Compound	Symmetry	System	Method	Remark	Result	measured
BaSrO₄ (barium strontium oxide)	Pmn2₁, orthorhombic	(100) slab, 5.1 Å thick film	GGA-PBEsol	-	average nearest-neighbor distance ⟨dNN⟩ 1.841 Å; film thickness (nucleus to nucleus) 2.579 Å; closest atom–atom distance 1.492 Å	-
Ga₅As₄Sb	Cm, monoclinic	point defect V(As)× (site 4 of 4), 30-atom simulation cell, with respect to the elemental phases	WC	doubtful: it includes the strain energy of another functional's geometry	ΔEf 2.72 eV	-
tetragonal ZrO₂ (101)	-	8.8 Å thick film	PET-MAD-S 1.6 (machine-learned potential)	-	surface energy σ 1.26 J/m²	ZrO2 (tetragonal, P42/nmc): mean surface energy 0.9 J/m² (nanostructure, surface enthalpy, nanocrystalline samples, area from XRD crystallite size, oxide melt solution calorimetry)
Re₂Cr intermetallic	P3̄m1, trigonal	(0001) slab, 19.7 Å thick film	r2SCAN meta-GGA	doubtful	density of states within about 0.2 eV of the Fermi energy 1.000 states/eV per atom	-
FeCoNi intermetallic	I4mm, tetragonal	(100) slab, 3.7 Å thick film	GGA-PBEsol	-	electron work function 4.43 eV	-
MgCo₂S₄ (magnesium cobalt sulfide)	Fd3̄m, cubic	point defect As(S), 1 out of 16	MACE-MPA-0 (machine-learned potential)	-	substitution energy E_sub 0.81 eV	-
NaMgF₃ (sodium magnesium fluoride)	Pnma, orthorhombic	(001) slab, 10.7 Å thick film	GGA-PBEsol	-	theoretical E_gap 5.90 eV	-
V₃C₂F	P4̄m2, tetragonal	point defect Sn(V) (4-fold site), 8.33% Sn doping	GGA-PBE	-	density of states within about 0.4 eV of the Fermi energy 0.780 states/eV per atom; near-EF spin polarization 14.82 %; total spin moment ms of the cell 4.969 μ_B; largest atomic spin magnetic moment 0.683 μ_B	-
CoFe intermetallic	C2/m, monoclinic	(100) slab, 4.2 Å thick film	PW91	-	density of states within about 0.2 eV of the Fermi energy 1.490 states/eV per atom; near-EF spin polarization -77.04 %; largest atomic spin magnetic moment 2.862 μ_B	-
TaAsP	C2/m	(100) surface, 4.0 Å film	r2SCAN meta-GGA	doubtful: it includes the strain energy of another functional's geometry	surface energy σ 1.13 J/m²	-
Ca₄PAsI₂	C2/m, monoclinic	-	GGA-PBE	-	bulk elastic modulus 32 GPa	-
ZrTa₆ intermetallic	R3̄, rhombohedral	-	vdW-DF-cx	-	theoretical E_gap 0.00 eV	-
BAlAsSb (112̄0)	R3m, rhombohedral	5.8 Å thick film	HSEsol	-	CBM depth below vacuum 4.16 eV	-
α-TiNI	Pmmn, orthorhombic	two-dimensional structure, 3L	r2SCAN+rVV10	-	theoretical E_gap 0.00 eV	-
TaSi₂ (tantalum silicide)	Fddd, orthorhombic	point defect V(Ta)×, Ta-rich limit, 36-atom supercell	PET-OMAD-S (machine-learned potential)	-	ΔEf 3.26 eV	-
PtAu intermetallic	P6̄m2, hexagonal	(112̄0) slab, 6.9 Å thick film	GGA-PBEsol	-	electron work function 5.17 eV	-
ZnSnCTe	R3m	(11-20) surface, 5.6 Å film	PET-MAD-S 1.6 (machine-learned potential)	-	surface energy σ -0.41 J/m²	-
Li₂Zn₂PAs (112̄0)	R3m, rhombohedral	6.2 Å thick film	HSE06 hybrid DFT	-	IP 4.64 eV	-
CrFe₂Al intermetallic	Fm3̄m, cubic	(110) slab, 5.9 Å thick film	GGA-PBE	doubtful: it includes the strain energy of another functional's geometry	surface energy σ 2.43 J/m²	-
NiCu₆ intermetallic	-	thin film exposing the (001) face, ~8 Å thick ({311} of the parent cubic lattice)	DFT-LDA	-	density of states within about 0.2 eV of the Fermi energy 0.421 states/eV per atom	-
CuZnAl₄ intermetallic	I422, tetragonal	point defect Ag(Cu), 1 out of 4	GGA-PBE	-	substitution energy E_sub 0.53 eV	-
GaInSb₂ (gallium indium antimonide)	P3m1, trigonal	point defect Si(Sb) (next to 3 Ga and 1 In), 12.5% Si doping	GGA-PBE	-	theoretical electronic gap between occupied and empty levels 0.000 eV	-
Li₄NH	-	thin film exposing the (001) face, roughly 10 angstroms thick	PBE0@PBE	-	theoretical direct band gap 2.771 eV	-
SrHBr (100)	P4/nmm, tetragonal	8.4 Å thick film	GGA-PBEsol	-	theoretical direct band gap 3.704 eV	-
2H-WS2	P63/mmc	sheet, 2 layers	r2SCAN meta-GGA	-	CBM depth below vacuum 3.96 eV	WS2 (R3m): electron affinity 3.62 eV (film, 1 layer, inverse photoemission with UPS)
4H-SiC (101̄0)	-	slab thickness 10.7 Å, H-passivated	GGA-PBEsol	-	IP 4.97 eV	-
orthorhombic SiP	-	two-dimensional structure, 2L	PBEsol+D3	-	IP 5.45 eV	-
Ge2PbC3	P3m1	Sn substituting for Ge (site 2 of 2), 1 in 8	LAK	doubtful: it includes the strain energy of another functional's geometry	substitution energy E_sub 0.31 eV	-
PtPdSi	P31m	neutral Si vacancy (next to 6 Pd and 3 Pt), 27-atom cell, from the pure elements	BLYP	doubtful: it includes the strain energy of another functional's geometry	ΔEf 1.45 eV	-
Hf₂S₃Se	P3m1, trigonal	-	GGA-PBE	-	theoretical largest Eg near the Fermi energy 0.672 eV; theoretical electronic gap between occupied and empty levels 0.672 eV	-
Ta₃Ge₂Si₄ (001)	C2, monoclinic	13.3 Å thick film	GGA-PBE	-	electron work function 4.30 eV	-
SnGeO₄	P4̄2₁m, tetragonal	vanadium atom occupying a Sn lattice site, 25% V doping	GGA-PBEsol	-	a-axis length 4.560 Å; c 6.058 Å; mean dopant-site bond length (CN = 6) 1.946 Å; relative variation of the volume per atom -2.431 %	-